DFT results

Formula; Space group; System; Theory; Remark; Result; measured
Mn5O13Sr5; P4/m; double counting: following, kelvin: 600; PBEsol+DMFT at 600 K, paramagnetic; -; "gap of the paramagnet by DMFT 1.2 eV; paramagnet's largest lasting local moment along one axis by DMFT 3.8 μB; largest instantaneous local moment along one axis by DMFT 3.94 μB"; -
Co3GeSn2; P6/mmm; -; DFT-r2SCAN; -; volume 16 Å³ per atom; -
(SOBr2)(SO2Cl2); P-1; -; r²SCAN+D4; -; net moment 0.0 μB per atom; -
(Se8)(SCl2)2; P1; -; r²SCAN+rVV10; -; energy of formation -0.1 eV per atom; -
Ca4Ga6O13; I-43m; -; DFT-r2SCAN; -; energy of formation -2.5 eV per atom; -
PbSb2O6; P-31m; -; HSEsol; -; "calculated least direct gap 3.79 eV; calculated band gap with spin-orbit coupling 3.26 eV; density 7.02 g/cm³; energy above competing phases -87 meV/atom"; band gap 3.54 eV (powder, UV-vis diffuse reflectance)
Sn3Y; Amm2; -; DFT-r2SCAN; -; "density 6.84 g/cm³; energy above competing phases 118 meV/atom; cohesive energy 3.84 eV/atom; states at Fermi level 0.45 per eV per atom"; -
BaLi2O7Ta2; I4/mmm; -; DFT-r2SCAN; -; "density 7.19 g/cm³; energy above competing phases 11 meV/atom; cohesive energy 6.44 eV/atom"; -
CrCsO4Rb; C2/m; -; DFT-r2SCAN; -; energy of formation -2.1 eV per atom; -
ILa2Ni2; C2/m; without spin polarization; DFT-r2SCAN; -; "density 6.53 g/cm³; cohesive energy 4.43 eV/atom; states at Fermi level 0.64 per eV per atom"; -
Ac4Ni3O9; I4mm; -; DFT-r2SCAN; -; bulk modulus 140 GPa; -
CrLaOSe2; Pnma; -; DFT-PBE; -; net moment 0.6 μB per atom; -
Gd6GaSn; Fm-3m; -; DFT-r2SCAN; -; net moment 5.9 μB per atom; -
AlB2NaO5; P2_1; -; DFT-r2SCAN; -; energy of formation -2.7 eV per atom; -
Co2Pd2Au; C2/m; -; DFT-PBE; -; "largest atomic moment 1.98 μB; magnetisation 0.70 T; size of the spin polarisation at Fermi level 65 %; lead of parallel spins over the best other order 85 meV per magnetic atom"; -
BaPbTi2O6; P4mm; -; DFT-r2SCAN; -; volume 13 Å³ per atom; -
CN2Np2Y; P4/nmm; -; DFT-r2SCAN; the magnetic order is undecided; "largest atomic moment 2.93 μB; magnetisation 0.00 T; size of the spin polarisation at Fermi level 0.0 %; lead of parallel spins over the best other order -62 meV per magnetic atom"; -
K3Mo6O16; Pmma; -; DFT-r2SCAN; -; "density 5.28 g/cm³; energy above competing phases 97 meV/atom; cohesive energy 5.37 eV/atom; states at Fermi level 0.18 per eV per atom"; -
NaMn2O4; C2/m; -; r²SCAN+U; the magnetic order is undecided; net moment 1.0 μB per atom; -
CuInSe4Sn; I-4; -; DFT-HSE06; -; calculated band gap 1.3 eV; CuInSe4Sn (tetragonal): band gap 0.71 eV
Gd4Mg2Cu3; Cmmm; -; DFT-r2SCAN; -; net moment 0.0 μB per atom; -
BBeCo; P3_212; -; DFT-r2SCAN; -; volume 7 Å³ per atom; -
CaLaNi10; P-4m2; -; DFT-r2SCAN; -; volume 14 Å³ per atom; -
copper iron sulfide (CuFeS2); P-42m; -; DFT-r2SCAN; -; volume 19 Å³ per atom; CuFeS2 (I-42d): volume 18.22 Å³/atom (diffraction)
P4Sc3Zr2; C2/m; -; r²SCAN+rVV10; -; energy of formation -1.5 eV per atom; -
HgIr2LiTe4; P-3m1; -; DFT-r2SCAN; -; calculated band gap 0.0 eV; -
Ag2BiCu2O8Pd2; Fmmm; -; DFT-r2SCAN; -; "density 6.58 g/cm³; cohesive energy 3.72 eV/atom; states at Fermi level 0.408 per eV per atom"; -
AgS2Y; I4_1md; -; DFT-HSE06; -; net moment 0.0 μB per atom; -
BaGeNi2P; P4/nmm; -; DFT-r2SCAN; -; "shear modulus 31 GPa; Young's modulus 81 GPa"; -
GeLa4Sn9; Amm2; -; DFT-r2SCAN; -; calculated band gap 0.0 eV; -
BaFe2Se3; Amm2; -; DFT-r2SCAN; -; "density 5.30 g/cm³; energy above competing phases -23 meV/atom; cohesive energy 4.25 eV/atom"; -
antimony pentachloride (SbCl5); C2/m; -; r²SCAN+D4; -; lattice energy 96.4 kJ/mol; -